r²SCAN+D3(BJ) run on C6H8O4 (P1, no. 1), +1.2% biaxial strain in the (010) plane (remark: doubtful) finished: orientationally averaged effective hole mass (harmonic average) = 4.768 m_0
rev-vdW-DF2 run on ZrTeSe4 (C2/m) finished: orientationally averaged effective hole mass (harmonic average) = 0.138 m_0, shear modulus (VRH average) = 21.04 GPa, Hill-averaged Young's modulus = 51.63 GPa, ν (Hill average) = 0.227
DFT (PBEsol) run on Al5PAs3Sb (Imm2, no. 44), on the lattice of Ga5PAs3Sb (remark: doubtful) finished: orientationally averaged effective hole mass (harmonic average) = 0.264 m_0
DFT (r2SCAN) run on MgCdZn4Se6 (P3m1) finished: orientationally averaged effective hole mass (harmonic average) = 0.443 m_0
vdW-DF-C09 run on CBr3F3Si (C2/m, no. 12), on the lattice of CCl3F3Si finished: orientationally averaged effective hole mass (harmonic average) = 1.614 m_0
DFT (r2SCAN) run on MgSn3O4 (I4mm) finished: orientationally averaged effective hole mass (harmonic average) = 1.571 m_0
DFT (r2SCAN) run on C2H2N4O12 (P21/c, no. 14), -1.2% biaxial strain in the (010) plane finished: orientationally averaged effective hole mass (harmonic average) = 3.543 m_0
HSE06+D3(BJ) run on C4H8N10O8 (P-1, no. 2), +1.5% biaxial strain in the (001) plane (remark: doubtful) finished: orientationally averaged effective hole mass (harmonic average) = 6.150 m_0
rVV10 run on C2H2N6O4 (P21/c) (remark: doubtful) finished: orientationally averaged effective hole mass (harmonic average) = 6.287 m_0
WC run on Li9NO3 (Pm-3m) finished: orientationally averaged effective hole mass (harmonic average) = 1.468 m_0
mBJ run on SiC (P3m1), -2% uniaxial strain along [1-100] finished: orientationally averaged effective hole mass (harmonic average) = 0.624 m_0, median photon energy hν for optical transitions = 8.498 eV; vs measured: SiC (6H, P63mc): hole mass 1 m_e (p-type, Hall measurements)
DFT (r2SCAN) run on Ba3RhC3N3 (P63/m, no. 176), -1.6% uniaxial strain along [11-20] finished: orientationally averaged effective hole mass (harmonic average) = 1.395 m_0, total energy per atom referenced to zero strain = 1.136 meV/atom, uniaxial tensile stress (negative in compression) = -0.939 GPa
r²SCAN+rVV10 run on Cs3RbS2 (P-4m2, no. 115) finished: orientationally averaged effective hole mass (harmonic average) = 2.096 m_0
rVV10 run on C7H5IO2 (P21, no. 4), at 4.5 GPa finished: orientationally averaged effective hole mass (harmonic average) = 1.167 m_0
r²SCAN+rVV10 run on 3R-CuInO2, +3.38% shear strain between [0001] and [11-20] (remark: doubtful) finished: orientationally averaged effective hole mass (harmonic average) = 3.074 m_0
r²SCAN+D3(BJ) run on C6H4F4Cl2N2 (P-1, no. 2) (remark: doubtful) finished: orientationally averaged effective hole mass (harmonic average) = 2.145 m_0
DFT (PBEsol) run on HfO2 (Pnma, no. 62) (remark: doubtful) finished: orientationally averaged effective hole mass (harmonic average) = 3.345 m_0
DFT (PBEsol) run on CdGa2AsPO7 (R3, no. 146) (remark: doubtful) finished: orientationally averaged effective hole mass (harmonic average) = 6.223 m_0
DFT (r2SCAN) run on InAl4AsSb4 (I-4, no. 82), at 1 GPa finished: orientationally averaged effective hole mass (harmonic average) = 0.202 m_0, shear modulus (VRH average) = 32.45 GPa, Hill-averaged Young's modulus = 82.68 GPa, elastic stiffness constant C11 = 97.67 GPa, elastic stiffness constant C12 = 39.04 GPa
rev-vdW-DF2 run on Hf2SnS4Se2 (P3m1, no. 156), at 2 GPa finished: orientationally averaged effective hole mass (harmonic average) = 0.309 m_0
r²SCAN+D3(BJ)-ATM run on Lu2Si2O7 (C2/m, no. 12), at 3 GPa finished: orientationally averaged effective hole mass (harmonic average) = 2.649 m_0
DFT (r2SCAN) run on InAl2P3 (C2/m), at 0.5 GPa (remark: doubtful) finished: orientationally averaged effective hole mass (harmonic average) = 0.363 m_0
mBEEF run on C2H6Br5SeTa (Cmc21, no. 36) finished: orientationally averaged effective hole mass (harmonic average) = 2.430 m_0
DFT (r2SCAN) run on In4GaP4As (R3m, no. 160) finished: orientationally averaged effective hole mass (harmonic average) = 0.167 m_0
DFT (PBEsol) run on Fr4Mg2TeSe3 (Cm, no. 8) finished: orientationally averaged effective hole mass (harmonic average) = 1.200 m_0
N12 run on In3Al2P3As2 (R3m, no. 160), -2.4% biaxial strain in the (0001) plane finished: orientationally averaged effective hole mass (harmonic average) = 0.203 m_0
mBJ run on Pb2Sn6Se7S (Cm, no. 8) finished: orientationally averaged effective hole mass (harmonic average) = 0.209 m_0
WC run on InAlSe2 (I-42d, no. 122), at 0.5 GPa finished: orientationally averaged effective hole mass (harmonic average) = 0.446 m_0
DFT (r2SCAN) run on Hg3Zn4Te7 (R3m), R3m order with 43% unlike pairs finished: orientationally averaged effective hole mass (harmonic average) = 0.119 m_0
DFT (r2SCAN) run on Rb3AuGe4 (Pmmn, no. 59) finished: orientationally averaged effective hole mass (harmonic average) = 0.633 m_0
rev-vdW-DF2 run on β-GaS (P63/mmc), +0.75% uniaxial strain along [11-20] finished: orientationally averaged effective hole mass (harmonic average) = 0.373 m_0, total energy per atom referenced to zero strain = 0.314 meV/atom, uniaxial tensile stress (negative in compression) = 0.757 GPa
GFN1-xTB (tight binding) run on WSe2 (P-6m2, no. 187), at 0.5 GPa finished: orientationally averaged effective hole mass (harmonic average) = 0.866 m_0; vs measured: WSe2 (monolayer, P63/mmc): hole mass 0.45 m_e (monolayer, temperature dependence of Shubnikov-de Haas oscillation amplitude)